Task: estimate the rVV10 result for a (111)-oriented slab of TiPt3 (about 9 Å thick).
Answer: electron work function 5.44 eV

Task: estimate the PET-MAD-S 1.6 (machine-learned potential) result for a (101) slab of CuAl2-type AgIn2 (8.9 Å film).
Answer: surface energy per unit area 0.56 J/m²

Task: estimate the r2SCAN result for a (100) slab of Mo2CSi (space group No. 31) (7.5 Å film).
Answer: density of electronic states g(E) within roughly 0.2 eV on either side of the Fermi level 0.692 states/eV per atom

Q: What does RPBE give for a (11-20) slab of Zn2SSe (space group No. 160) (7.8 Å film)?
A: The theoretical Eg (direct) is 2.349 eV.

Q: What does PBEsol+D3 give for alpha-Al2O3?
A: The theoretical band gap Eg is 6.03 eV.
Experiment gives Al2O3 (R-3c) an optical gap of 8.7 eV (alpha (corundum), optical absorption).

Q: What does r2SCAN+D3(BJ) give for TaP (space group No. 109)?
A: The C44 is 125.7 GPa, the Poisson's ratio νH in the Hill approximation is 0.244, the longitudinal sound speed in the polycrystalline material is 5.971 km s⁻¹, the transverse sound velocity vt of the polycrystalline aggregate is 3.477 km s⁻¹ and the Debye temperature from elastic constants is 460.4 K.

Task: estimate the LDA result for MgInAl2Si2 (space group Pmn21).
Answer: density of electronic states g(E) within roughly 0.4 eV on either side of the Fermi level 0.342 states/eV per atom

Q: What does LDA give for a (0001) film of LiNbO3 (about 9 Å thick)?
A: The E_vac − E_CBM is 3.00 eV.

Q: What does PET-OMat-S (machine-learned potential) give for Pd3Pt3SiGe2 (space group No. 6)?
A: The bulk elastic modulus is 162 GPa.

Task: estimate the r2SCAN result for a substitutional Cd impurity at the In site (site 1 of 3) in In3AlO6 (space group No. 146) (1 in 12) (remark: doubtful: it includes the strain energy of another functional's geometry).
Answer: substitutional energy 3.20 eV

Task: estimate the r2SCAN result for a (100) slab of Fe2CoNi (space group No. 44) (4.9 Å film).
Answer: total magnetic moment per atom 2.12 Bohr magnetons per atom

Task: estimate the PBE result for a (001) slab of ZnSn2O5 (space group No. 63) (15.6 Å film).
Answer: VBM depth below vacuum 6.49 eV

Q: What does LDA give for a (100) slab of Mo2AsP (space group No. 31) (5.0 Å film)?
A: The electron work function is 4.67 eV.

Q: What does PBEsol give for a (10-10) slab of 1T-NiTe2 (space group No. 164) (9.9 Å film)?
A: The surface energy per unit area is 0.60 J/m².

Q: What does HSE06@PBE give for a (0001) slab of β-Si3N4 (7.3 Å film)?
A: The VBM depth below vacuum is 6.69 eV.

Q: What does PBEsol give for Fe substituting for Ru in Heusler TiAlRu2 (space group Fm-3m) (1 in 16)?
A: The total magnetic moment per cell is 2.518 μ_B and the largest on-site spin moment is 1.699 μ_B.